Simulation summary

Within DFT (r2SCAN), GaAl5P4N2 (Cm) is found to have a hole eff. mass (directional harmonic avg.) of 0.632 mₑ. Within HSE06+D3, C28H26Pb2 (P-1) is found to have a theoretical lowest direct band-gap energy E_dir of 1.487 eV. Experimentally, unstrained CsO2 (I4/mmm) has a highest zone-centre phonon of 1137 cm⁻¹ (300 K, Raman). tetragonal cesium superoxide (under biaxial strain of +1.2% in the (001) plane) was studied in DFT (r2SCAN) (remark: without LO-TO splitting), where its maximum zone-center phonon frequency (no LO-TO splitting) equals 1195 1/cm. WNbB2 (Amm2) was studied in OFR2, where its DOS within ~0.2 eV of EF equals 0.366 states/eV per atom and its mean Fermi velocity ⟨vF⟩ equals 5.939 10⁵ m/s. Rh2NpGe2 (I4/mmm) (+3% [001] uniaxial strain) was studied in DFT-PBEsol, where its atomic volume equals 17 Å^3/atom. Within DFT (r2SCAN), NbAlPb2O6 (Fm-3m) is found to have a theoretical lowest direct band-gap energy E_dir of 3.186 eV. CoCu2Al4 (Cmmm) was studied in DFT-PBEsol, where its DOS within ~0.2 eV of EF equals 0.289 states/eV per atom. Within DFT-PBEsol, Zn2NiO4 (Imma) (under biaxial strain of -1.5% in the (010) plane) is found to have a theoretical energy gap of 0.0 eV. Within HSE06+D3(BJ), TiZrSe4 (P2/m) (-3% axial strain along [010] at fixed cross-section) is found to have a DOS within ~0.2 eV of EF of 0.080 states/eV per atom, a strain-induced change in total energy of 8.543 meV atom⁻¹ and a uniaxial normal stress (compression negative) of -4.119 GPa. Ru3WTi2Ta2 (P4mm) was studied in DFT-PBEsol, where its atomic volume equals 15 Å^3/atom. Cd2SSe (R-3m) (under +1.5% shear between [1-100] and [11-20]) was studied in rev-vdW-DF2, where its strain-induced change in total energy equals 0.418 meV atom⁻¹ and its shear stress component equals 0.428 GPa. Ru6Nb4Ta3 (R-3m) was studied in DFT-PBEsol, where its theoretical energy gap equals 0.0 eV. Within DFT (r2SCAN), AlGaZnS4 (I-4) is found to have an a of 5.303 Å, a c-axis lattice parameter of 10.38 Å, a mass density of 3.302 g cm⁻³, a mean nearest-neighbour distance of 2.276 Å, a min. S–1NN distance of 2.261 Å and a longest S–neighbour distance in the first coordination sphere of 2.342 Å. Within DD-r²SCANH, Mg2BaSi2O7 (C2/c) (-1% [100] uniaxial strain) is found to have a theoretical energy gap of 8.6 eV. Within DFT (LDA), Ga5NSb4 (Imm2) (remark: doubtful: it includes the strain energy of another functional's geometry) is found to have an enthalpy of formation of -0.1 eV per atom. Within LAK, Zn2Cd2SeTe3 (Pmm2) (remark: doubtful: it includes the strain energy of another functional's geometry) is found to have an energy relative to the Fmm2 ordering of 2.780 meV atom⁻¹. Au2AgAsTe4 (I-42m) was studied in DFT (r2SCAN), where its DOS within ~0.2 eV of EF equals 0.390 states/eV per atom. Sn3Se5Te (Cm) was studied in PET-OMAD-S (machine-learned potential) (remark: doubtful: it includes the strain energy of another functional's geometry), where its enthalpy of formation equals -0.1 eV per atom. Within DFT-PBEsol, Zn4CsN2As (P4/mmm) is found to have an atomic volume of 17 Å^3/atom. AlMn3 (P6_3/mmc) was studied in DFT-PBEsol (remark: not the ground state), where its mass density equals 6.950 g cm⁻³, its mean nearest-neighbour distance equals 2.447 Å, its a equals 5.087 Å, its c-axis lattice parameter equals 4.089 Å and its average distance from the Al site to its 12 nearest neighbors equals 2.553 Å. PtRhSr2Si2 (P-4m2) (at the lattice parameters of Sr2RhCoSi2) was studied in DFT (r2SCAN), where its mean nearest-neighbour distance equals 2.664 Å and its average distance from the Pt site to its 4 nearest neighbors equals 2.406 Å. Hg5Mg3S8 (R3m) (pressure: 2 GPa) was studied in DFT-PBEsol, where its hole eff. mass (directional harmonic avg.) equals 0.256 mₑ. Within DFT-PBEsol, In2O6BrCl (R3m) is found to have an atomic volume of 17 Å^3/atom. In experiments on unstrained Co5Y (P6/mmm), the saturation moment per atom is 1.35 μB. CaCu5-type Co5Y (-2% [11-20] uniaxial strain) was studied in DFT-PBEsol, where its magnetic moment equals 1.1 μB/atom. C4H9PO4Se (Pc) was studied in DD-r²SCANH, where its theoretical energy gap equals 6.9 eV. AuCuNiSr (Pm) (under biaxial strain of +1% in the (100) plane, other dimensions fixed) was studied in DFT (r2SCAN), where its DOS within ~0.2 eV of EF equals 0.468 states/eV per atom, its strain-induced change in total energy equals 1.929 meV atom⁻¹ and its average in-plane stress (tensile positive) equals 1.584 GPa. SnPt2Cr (Fm-3m) was studied in MACE-MPA-0 (machine-learned potential) (remark: not the ground state; without LO-TO splitting), where its maximum zone-center phonon frequency (no LO-TO splitting) equals 169 1/cm. Within hybrid DFT (HSE06), Pd3V (P6_3/mmc) (under biaxial strain of +1.5% in the (0001) plane, other dimensions fixed) is found to have a theoretical energy gap of 0.0 eV. Within DFT-PBEsol, Ca2SF2 (P-3m1) is found to have a me* of 0.63 mₑ. ScKO2 (P6_3/mmc) (pressure: 10 GPa) was studied in hybrid DFT (HSE06), where its atomic volume equals 13 Å^3/atom. Within DD-RSH-CAM, CdI2-type silicon disulfide (under +4.5% shear between [0001] and [1-100]) is found to have a theoretical lowest direct band-gap energy E_dir of 3.081 eV. Within TASK, VSc2AsO8 (I-4) (+2% axial strain along [001] at fixed cross-section) (remark: doubtful: the differences between the cells may be largely numerical noise or rounding) is found to have a me* of 3.42 mₑ.